tetragonal TiTa5Pt2 (P-4m2, tetragonal) by PET-OMat-S (machine-learned potential) -> E_form -0.48 eV/atom
LiH2N, substitutional nickel impurity at the lithium site (Ni_Li) in a sheet, dopant: Ni, 25% by HSE06 (remark: doubtful) -> E_vac − E_VBM 4.86 eV
tetragonal CuHg2GaTe4 (I-42m, tetragonal) by PBEsol -> E_form -0.18 eV/atom
monoclinic Sr2Bi2O5 (P2_1/c, monoclinic), substitutional zinc impurity at the bismuth site (Zn_Bi), 1 of 8 replaced by PET-MAD-S 1.6 (machine-learned potential) -> substitutional energy 0.93 eV
tetragonal Al2SiSe (110) surface (I-42d, tetragonal), 6.0 Å slab by LDA (remark: doubtful) -> work function 5.14 eV
tetragonal Zr2TiGeO8 (I-4, tetragonal), substitutional aluminum impurity at the germanium site (Al_Ge), 1 of 4 replaced by r2SCAN -> substitutional energy -1.07 eV
V6Ga2CN (C2/m) by SevenNet-l3i5 (machine-learned potential) -> volume 12.1 Å^3/atom
keatite (silica), substitutional zinc impurity at the silicon site (Zn_Si) (site 1 of 2), 1 of 12 replaced by SCAN (remark: doubtful: it includes the strain energy of another functional's geometry) -> substitutional energy 9.49 eV
monoclinic Ta3NbCo2Si4 (C2, monoclinic) by PET-OMat-S (machine-learned potential) -> transverse sound velocity vt of the polycrystalline aggregate 3.563 km/s, Debye temperature from elastic wave velocities 486.9 K
hexagonal Mg2RhSi (P6_3/mmc, hexagonal), neutral magnesium vacancy (V_Mg), 32-atom supercell by r²SCAN+D3(BJ)-ATM (remark: doubtful) -> density of states within about 0.4 eV of the Fermi energy 0.321 states/eV per atom
hexagonal CuIn (P6_3/mmc, hexagonal), substitutional germanium impurity at the indium site (Ge_In), 1 of 12 replaced by r2SCAN (remark: doubtful: the cells may differ in a second way, such as a distortion that only some of them made, so their differences needn't come from the stated change) -> c-axis length 4.134 angstrom, per-atom volume change ΔV/V0 -1.774 %
cubic Fe3Ge (Pm-3m, cubic) by r2SCAN -> density of states within about 0.4 eV of the Fermi energy 0.485 states/eV per atom, spin polarization around the Fermi energy -4.36 %, largest atomic spin magnetic moment 2.620 Bohr magnetons; vs experiment: ordered moment = 2.2 μB (for Fe, by magnetisation measurements)
monoclinic Cs2KHSe2O8 (C2/m, monoclinic) by LAK -> effective mass of electrons 0.50 m0
H2NiSeO5 (C2/c) by rSCAN -> largest atomic spin magnetic moment 1.698 Bohr magnetons
tetragonal UBiTe (P4/nmm, tetragonal), neutral hydrogen interstitial defect (H_i), 24-atom supercell, elemental reference states by MACE-MPA-0 (machine-learned potential) -> E_f 0.20 eV
monoclinic Cd3ZnTe4 (Pm, monoclinic) by PBEsol+D3 -> calculated largest spacing between adjacent energy levels near the Fermi level 0.733 eV, calculated E_LUMO − E_HOMO 0.733 eV